Calculated properties

| Compound | Symmetry | Case | experiment | Theory | Remark | Result |
|---|---|---|---|---|---|---|
| CuLaS2 | P2_1/c | point defect v_Cu[0] | - | DFT (r2SCAN) | - | vacancy-induced change in total magnetic moment 0.00 μ_B |
| CrRbF6 | R-3 | (11-20)-oriented surface | - | HSE06, as a correction to r2SCAN+rVV10 | - | HSE06 ionization potential 10.22 eV; hybrid-functional (HSE06) electron affinity at the most stable facet 7.28 eV |
| ZrAlLiO4 | Imma | - | - | DD-r2SCANH with spin-orbit coupling | - | difference between the lowest direct and fundamental band gaps (E_dir − Eg) in DD-r2SCANH 0.00 eV |
| Ni2ZrSi2 | I4/mmm | (103)-oriented surface | - | RPBE | - | Ead of H using RPBE -0.02 eV; Ead of N using RPBE -0.71 eV; DFT-RPBE ΔΔE_ads(H − N) 0.69 eV |
| MnCa4F10 | R-3m | - | - | r2SCAN+U | - | formation energy from the elements -3.99 eV/atom |
| Si24OSe47 | P1 | - | - | hybrid DFT (HSE06) | - | calculated band-gap energy 2.48 eV |
| BiGa16As11P4 | I-42m | - | - | r2SCANh | - | formation energy from the elements -0.45 eV/atom |
| BiAu3Ca4 | I4/mmm | - | - | r2SCAN+rVV10 | - | formation energy from the elements -0.83 eV/atom |
| CuNb3O8 | P21/c | - | volume 11.67 Å³/atom (diffraction) | DFT-PBEsol | - | volume per atom 11.4 Å^3/atom |
| MnMoB2 | Amm2 | - | - | DFT (r2SCAN) | - | G 191 GPa; tensile modulus 460 GPa |
| NiPtGe2 | P21/m | - | - | DFT (r2SCAN) | - | G 65 GPa; tensile modulus 172 GPa |
| Sc4GeS3 | I4/mmm | (100) surface | - | RPBE | - | Ead of H using RPBE 0.47 eV; Ead of O using RPBE -0.52 eV; DFT-RPBE ΔΔE_ads(H − O) 0.99 eV |
| Ca8Ti7SiO24 | I4/m | (211) surface | - | DFT (r2SCAN) | - | surface energy σ 1.21 J/m2 |
| witherite (BaCO3) | Pnma | gap: HSE06, wavelength: 589, thickness: 500 | - | r2SCAN with independent particles and HSE06's gap, at 589 nm | - | n at 589 nm (for ħω < direct Eg) 1.66; birefringence at 589 nm (if below the direct band gap) 0.153 |
| AuCu8Ag16P7Se32 | P1 | - | - | DFT (r2SCAN) | - | G 13 GPa; tensile modulus 35 GPa |
| PtScSi | Pnma | point defect v_Pt[0], in the platinum-rich limit | - | DFT-PBEsol | - | formation energy 3.41 eV |
| Zr4Sr3BaO12 | I4mm | (100)-oriented surface | - | HSE06, as a correction to r2SCAN+rVV10 | from the mean of two faces 1.4 eV apart; the crystal distorts in a learned potential | HSE06 ionization potential 5.53 eV; electron affinity (EA) from the HSE06 hybrid functional 0.72 eV |
| chalcopyrite ZnSiAs2 | I-42d | - | - | derived from HSE06+D3, and from the study of doping limits (r2SCAN, against HSE06's band edges) | - | Fermi energy range ΔEF between the two doping limits 1.62 eV |
| MnNiF6 | R-3 | - | - | hybrid DFT (HSE06) | - | calculated band-gap energy 3.76 eV |
| RuNb2Ta3 | C2/m | (310)-oriented surface | - | DFT (r2SCAN) | - | surface energy σ 2.61 J/m2 |
| NiScB3 | Cmcm | (010)-oriented surface | - | the study of adsorption in HSE06+D4 (starting from r2SCAN's structures) | - | ΔE_H* (HSE06+D4) -0.99 eV; CO adsorption energy (HSE06+D4) -1.86 eV; HSE06+D4 adsorption energy difference ΔE_H* − ΔE_CO* 0.87 eV |
| AlY2Si2 | Immm | - | - | DFT (r2SCAN) | - | calculated band-gap energy 0.00 eV |
| Fe3ErGe2 | P6_3/mmc | - | - | DFT (r2SCAN) | - | G 58 GPa; tensile modulus 149 GPa |
| CuRhLi2 | Pmmm | - | - | r2SCAN+rVV10 | - | average energy of a set of vacancies 0.97 eV |